Calculated properties

crystal; space group; case; observed; functional; remark; result
Mn3CuSn2S8; R3m; -; -; PBEsol+DMFT; -; "largest screened d-shell local moment in the paramagnetic phase 1.932 μB; largest unscreened (instantaneous) d-shell local moment 2.576 μB"
NiPSe3; C2/m; -; optical gap 1.2 eV; HSE06; not the ground state; calculated VBM–CBM gap 1.58 eV
ordered Mg0.25Zn0.75Cu; P4/mmm; neutral zinc vacancy (site 2 of 3), 32-atom cell, from the pure elements; -; HSE06; doubtful: it includes the strain energy of another functional's geometry; E_f 1.58 eV
6H-Ba4Ta2O9; P63/m; silver at the tantalum position, 1 in 4; -; HSE06; -; "calculated largest gap near E_F 2.855 eV; calculated highest occupied to lowest unoccupied eigenvalue gap 2.745 eV"
ordered W0.375Mo0.625; Pmm2; vanadium at the molybdenum position (site 3 of 5), 1 in 20; -; PET-OMAD-S (machine-learned potential); -; energy of substitution -0.39 eV
GaAl5P6; P-4m2; neutral phosphorus vacancy (site 2 of 3), 48-atom cell, from the pure elements; -; TPSS; doubtful: it includes the strain energy of another functional's geometry; E_f 4.32 eV
ZnIn2S4; -; two-dimensional crystal; -; HSE12s; doubtful; electron affinity 3.99 eV
Be2ZnCd2SSe4; Cm; -; -; LDA; -; effective mass of electrons 0.14 m_0
LaTaO4; I41/a; (0 0 1) surface plane, 8.6 Å film; -; GGA-PBEsol; -; ionization energy 6.81 eV
TiPtSi; P63mc; gold at the platinum position, 1 in 12; -; optB88-vdW; -; N(E) within ~0.4 eV of E_F 0.478 states/eV per atom
TiAl3-type Pd3In; I4/mmm; iron at the palladium position (site 2 of 2), 1 in 24; -; GGA-PBEsol; doubtful; energy of substitution 1.06 eV
TaRh; P4/mmm; (1 0 1) surface plane, 4.6 Å film; -; HSE06; -; N(E) within ~0.2 eV of E_F 0.947 states/eV per atom
tetragonal GeO2; -; selenium at the germanium position, 12.5% Se; undoped GeO2 (rutile, P42/mnm): band gap 4.68 eV (10 K, optical absorption); HISS; -; "calculated largest gap near E_F 3.767 eV; calculated highest occupied to lowest unoccupied eigenvalue gap 3.767 eV"
Nb3Mo2Co; P4/mmm; -; -; r²SCAN+rVV10; -; calculated VBM–CBM gap 0.00 eV
Sc2SbTe; P4/mmm; selenium at the tellurium position, 1 in 8; -; LDA; -; N(E) within ~0.4 eV of E_F 0.511 states/eV per atom
W4C3Si; P63/mmc; -; -; LDA; -; heat of formation 0.14 eV atom⁻¹
InYGa; P-62m; -; -; GGA-PBEsol; -; average volume per atom 22.2 Å³ per atom
Ga4GeSb2Te; I-42m; (1 0 0) surface plane, 15.1 Å film; -; HSE06; -; electron affinity 3.75 eV
Nb4CrSi3; I4/mcm; (1 0 1) surface plane, 10.9 Å film; -; r²SCAN; -; N(E) within ~0.2 eV of E_F 0.631 states/eV per atom
Na2MgAlF7; Imma; neutral F vacancy (next to 2 Mg), 44-atom cell, from the pure elements; -; HSE06; -; E_f 6.85 eV
PtPd9Au2; P4/mmm; neutral gold vacancy, 24-atom cell, from the pure elements; -; PET-OMat-S (machine-learned potential); -; E_f 1.49 eV
ZnMn2SnO6; R3; -; -; SCAN0; -; "calculated highest occupied to lowest unoccupied eigenvalue gap 2.200 eV; highest spin moment of any atom 4.502 μB"
Cu4PtAg4; I4/mmm; -; -; EAM (force field); -; "arithmetic mean of the Voigt and Reuss shear moduli 38.62 GPa; modulus of elasticity (Hill average) 105.0 GPa; elastic tensor component C11 186.4 GPa; elastic tensor component C12 74.23 GPa; elastic tensor component C13 113.3 GPa; elastic tensor component C33 148.8 GPa"
Cd2Hg2ZnS5; I-4m2; (100) surface, 4.0 Å film; -; HSE06; -; electron affinity 3.67 eV
Ga3Al3P5As; P2; neutral phosphorus-on-aluminum antisite (next to 1 As and 3 P), 24-atom cell; -; GGA-PBEsol; doubtful; "net magnetic moment of the simulation cell (spin only) 0.123 μB; highest spin moment of any atom 0.018 μB"
Ba3Ru2NiO9; P-3m1; -; -; HSE12; not the ground state; "calculated largest gap near E_F 2.379 eV; calculated highest occupied to lowest unoccupied eigenvalue gap 2.379 eV; highest spin moment of any atom 1.804 μB"
ordered Cd0.75Zn0.25S0.75Te0.25; Cm; (0 1 0) surface plane, 8.3 Å film; -; HSE06; -; calculated VBM–CBM gap 2.69 eV
Ti2NbMo5; I4/mmm; neutral niobium-on-molybdenum antisite (next to 8 Mo), 32-atom cell; -; HSE06; -; N(E) within ~0.4 eV of E_F 0.902 states/eV per atom
ordered Ga0.125Al0.875Sb; P3m1; tin at the aluminum position (site 3 of 7), 1 in 21; -; LDA; -; calculated highest occupied to lowest unoccupied eigenvalue gap 0.000 eV
Pt4Au; I4/m; (100) surface, 9.4 Å film; -; EAM (force field); -; surface energy per unit area 1.36 J/m^2
TiNi2Al; P63/mmc; thallium at the aluminum position, 1 in 8; -; vdW-DF3-opt2; -; energy of substitution 2.17 eV
TiMoC; I41md; (1 1 0) surface plane, 6.0 Å film; -; BEEF-vdW; doubtful: it includes the strain energy of another functional's geometry; surface energy per unit area 2.80 J/m^2